With r²SCAN, we obtain for Sr2CaZr3O9 [Pm] a density of 5.164 g/cm³, a mean distance to the nearest neighbour of 2.167 Å, a lattice constant a of 5.723 Å, a lattice constant b of 24.45 Å, a lattice constant c of 5.819 Å and a β of the conventional cell of 90.10 °.
With r2SCANh, we obtain for Rb3BiAs6Se12 [P-3] (lattice fixed to that of K3BiAs6Se12) a calculated band gap of 2.33 eV.
Calculations on Al3P2As [C2/c] with HSE06 yield a density of states within about 0.4 eV of the Fermi level of 0.264 states/eV per atom.
With LAK, we obtain for aluminum tetraoxycarbide [Cmc2_1] (+1% isotropic strain within the (001) plane) a volume of 12.6 Å³/atom. Experimentally, unstrained Al4CO4 (Cmc21) has a volume of 12.46 Å³/atom (diffraction).